{"compound": "ordered Sn0.5Ge0.5Te", "space_group": "Cm, No. 8", "method": "r2SCAN+rVV10", "density [g/cm³]": 6.27, "energy above competing phases [meV/atom]": 23, "cohesive energy [eV/atom]": 3.29}
{"compound": "Cu3Rb3P2", "space_group": "R-3m, No. 166", "method": "DD-r2SCANH with spin-orbit coupling", "excess of the least direct gap over the band gap by DD-r2SCANH [eV]": 0.00}
{"compound": "Mg9Se8I2", "space_group": "P-3m1, No. 164", "method": "r2SCAN+rVV10", "remark": "without LO-TO splitting", "highest zone-center phonon frequency [cm⁻¹]": 360}
{"compound": "BaCu", "space_group": "P63/mmc", "method": "linear response in PBEsol", "electron-phonon coupling λ": 0.19}
{"compound": "AuBaSi", "space_group": "P63/mmc, No. 194", "method": "r2SCAN+rVV10, from the Fermi surface", "mean plasma frequency [eV]": 4.64}
{"compound": "KAs4O6I", "space_group": "P6/mmm, No. 191", "method": "rev-vdW-DF2", "net magnetic moment [μB per atom]": 0.00}
{"compound": "ordered K0.5Li0.5F", "space_group": "I-42d, No. 122", "method": "DFT (r2SCAN)", "remark": "without LO-TO splitting", "highest zone-center phonon frequency [cm⁻¹]": 500}
{"compound": "MnCuKSe2", "space_group": "I-4m2, No. 119", "method": "r2SCAN+rVV10", "formation energy [eV per atom]": -0.94}
{"compound": "BeLiB4N5", "space_group": "Pbcm, No. 57", "method": "hybrid DFT (HSE06)", "calculated band gap [eV]": 5.09}
{"compound": "Ba2MgUO6", "space_group": "Fm-3m", "method": "DFT (r2SCAN)", "shear modulus [GPa]": 62, "Young's modulus [GPa]": 158}
{"compound": "AuRbC4", "space_group": "Pmma, No. 51", "method": "r2SCAN+rVV10", "calculated band gap [eV]": 0.00}
{"compound": "YAuS2", "space_group": "P-421m", "method": "DFT (r2SCAN)", "formation energy [eV per atom]": -1.42}
{"compound": "mercuric molybdate", "space_group": "C2/c, No. 15", "method": "r2SCAN+rVV10", "formation energy [eV per atom]": -1.61}
{"compound": "MgLiH3", "space_group": "Pna21, No. 33", "method": "DFT (r2SCAN)", "largest coupling of a longitudinal thickness vibration [%]": 1.2, "largest longitudinal piezoelectric strain coefficient [pC/N]": 4.3, "largest longitudinal piezoelectric stress coefficient [C/m²]": 0.40, "largest transverse coefficient e31,f of a clamped film [C/m²]": 0.35, "largest longitudinal piezoelectric voltage coefficient [mV m/N]": 28.0, "largest harvesting figure e31,f²/ε [GPa]": 0.9}
{"compound": "Rh3La2Si5", "space_group": "Ibam, No. 72", "method": "DFT (r2SCAN)", "volume [Å³ per atom]": 17.5}
{"compound": "IrSI", "space_group": "F-43m, No. 216", "method": "r2SCAN, of the electrons alone", "refractive index": 2.902, "birefringence": 0.000}
{"compound": "KSr2Cu2I2", "space_group": "P-6m2", "system": "wavelength: 633, thickness: 10", "method": "DFT (r2SCAN)", "least plasma energy over polarisations [eV]": 0.38, "reflectance at 633 nm [%]": 44, "plasmonic quality −ε1/ε2 at 633 nm": 0.00, "lightness L*": 60, "redness a*": 14, "yellowness b*": 18}
{"compound": "AgSbCl6", "space_group": "R-3, No. 148", "method": "r2SCAN+rVV10", "volume [Å³ per atom]": 24.8}
{"compound": "TiReO5CN", "space_group": "Cm, No. 8", "method": "r2SCAN+rVV10", "net magnetic moment [μB per atom]": 0.00}
{"compound": "zinc metasilicate", "space_group": "R-3c, No. 167", "method": "hybrid DFT (HSE06)", "volume [Å³ per atom]": 8.3, "observed": "ZnSiO3 (C2/c): volume = 11.05 Å³/atom (diffraction)"}
{"compound": "PaTlO4", "space_group": "P4/nbm, No. 125", "method": "hybrid DFT (HSE06)", "calculated least direct gap [eV]": 3.34}
{"compound": "Pb7K2", "space_group": "P-3m1, No. 164", "method": "DFT (r2SCAN)", "formation energy [eV per atom]": -0.18}
{"compound": "mercurous sulphate", "space_group": "P2/c, No. 13", "method": "DFT (r2SCAN)", "electronic permittivity": 3.82}
{"compound": "Li5SbO5", "space_group": "C2/m", "method": "DFT (r2SCAN)", "density-of-states mass of the electrons [mₑ]": 0.56, "electron mass in the lightest direction [mₑ]": 0.50, "electron mass in the heaviest direction [mₑ]": 0.72, "electrons' distance to the next band at their edge [eV]": 2.20, "density-of-states mass of the holes [mₑ]": 3.77, "hole mass in the lightest direction [mₑ]": 0.93}
{"compound": "RbHI2", "space_group": "I4/mcm, No. 140", "method": "r2SCAN+rVV10", "formation energy [eV per atom]": -0.87}
{"compound": "Pd2Ca3", "space_group": "R-3, No. 148", "method": "r2SCAN, from the Fermi surface", "mean plasma frequency [eV]": 2.62}
{"compound": "Cd2Br5CN", "space_group": "Cm, No. 8", "method": "r2SCAN+rVV10 with independent particles and HSE06's gap, where absorption reaches 1 per μm", "remark": "by direct transitions alone, 0.44 eV above the indirect gap", "photon energy at which absorption reaches 1 per μm [eV]": 3.09}
{"compound": "AuPtTh", "space_group": "I4/mmm, No. 139", "method": "phonons alone in PBEsol, at 300 K", "mean free path of electrons at 300 K [nm]": 11.6}
{"compound": "ordered In0.25Ga0.25Al0.5Sb", "space_group": "R3m, No. 160", "system": "start: r²SCAN", "method": "GW (G0W0 from r2SCAN)", "calculated band gap [eV]": 0.85}
{"compound": "AgNO3·H2O", "space_group": "C2, No. 5", "method": "r2SCAN+rVV10", "density [g/cm³]": 3.68, "energy above competing phases [meV/atom]": 16, "cohesive energy [eV/atom]": 3.60}
{"compound": "Cd2PI", "space_group": "Pna21", "method": "DFT (r2SCAN)", "density [g/cm³]": 4.92, "energy above competing phases [meV/atom]": -18, "cohesive energy [eV/atom]": 2.10}
{"compound": "OsSr2H6", "space_group": "Fm-3m, No. 225", "method": "G0W0 from r2SCAN (with r2SCAN's spin-orbit coupling added)", "calculated least direct gap by G0W0 with spin-orbit coupling [eV]": 4.09, "calculated excess of the least direct gap over the band gap by G0W0 with spin-orbit coupling [eV]": 0.11}